First-principles data

In the lab, Pb5Rh4 (Fmmm) shows a = 5.711, b = 9.84, c = 26.51 Å (diffraction, on the paper's own axes). At the DFT-r2SCAN level, Pb$_5$Rh$_4$ (Fmmm) (axes a < b < c) shows a lattice parameter a of 5.779 Å, a b of 9.892 Å and a c lattice constant of 26.710 Å.
At the r2SCAN+rVV10 level, initially bare β-Si3N4(10-10), after adsorbing 4.5 HCl per nm² (1.32 nm² cell) (remark: a rebuilt layer, which a real surface needn't reach; from a provisional projection) shows a mean ICOHP per Cl–Si bond, added Cl with 1 Si neighbours of -7.53 eV and a mean chlorine–silicon bond order (ICOBI) for added chlorine bound to 1 Si of 0.85.